DFT results

r²SCAN gives NaLiSO4 in P1 a volume per atom of 12.0 Å³/atom. Experimentally, NaLiSO4 (P31c) has a volume of 11.83 Å³/atom (296 K, diffraction).
r²SCAN gives TlCdAsTe3 in P3m1 a volume per atom of 32.8 Å³/atom.